Computed values

* FeSi-type AlPt: BLYP unit-cell edge length a 4.986 Å [observed: a = 4.866 Å (FeSi type)]
* zinc-blende CdS (F-43m): rev-vdW-DF2 v_L 4.08 km/s, transverse sound velocity 1.85 km/s, Θ_D 208 K [observed: CdS (P63mc): longitudinal speed of sound = 4.5 km/s (300 K); CdS (hexagonal, P63mc): Debye temperature = 215 K; CdS (wurtzite, P63mc): transverse speed of sound = 1.84 km/s]
* zinc-blende GaSb (F-43m): r²SCAN+D3 (remark: without LO-TO splitting) maximum zone-center phonon frequency (no LO-TO splitting) 228 1/cm [observed: highest zone-centre phonon = 225.6 cm⁻¹ (zinc blende, Raman scattering)]
* α-B6O: revTPSS modulus of elasticity in shear (isotropic) 207 GPa, isotropic modulus of elasticity E 479 GPa, polycrystalline Poisson's ratio ν 0.154, c11 588 GPa, c12 127 GPa, c13 51.1 GPa [observed: shear modulus = 204 GPa, Young's modulus = 459 GPa (ceramic, 298 K, with <1% B2O3, extrapolated to zero porosity)]
* hcp Zn (P63/mmc): vdW-DF-cx (remark: without LO-TO splitting) maximum zone-center phonon frequency (no LO-TO splitting) 144 1/cm [observed: highest zone-centre phonon = 4.57 THz, or 152 cm⁻¹ (hcp, 80 K, Γ3+ mode)]
* RbPb2Cl5 (P21/c), on the r2SCAN+rVV10 structure: HISS calculated band gap 4.99 eV [observed: band gap = 4.83 eV (monoclinic)]
* Heusler Ni2SnV: BLYP (remark: in its own antiferromagnetic order) net magnetization 0.00 Bohr magnetons per atom
* spinel Cr2O4Zn: HSE06 (remark: in its own antiferromagnetic order) net magnetization 0.00 Bohr magnetons per atom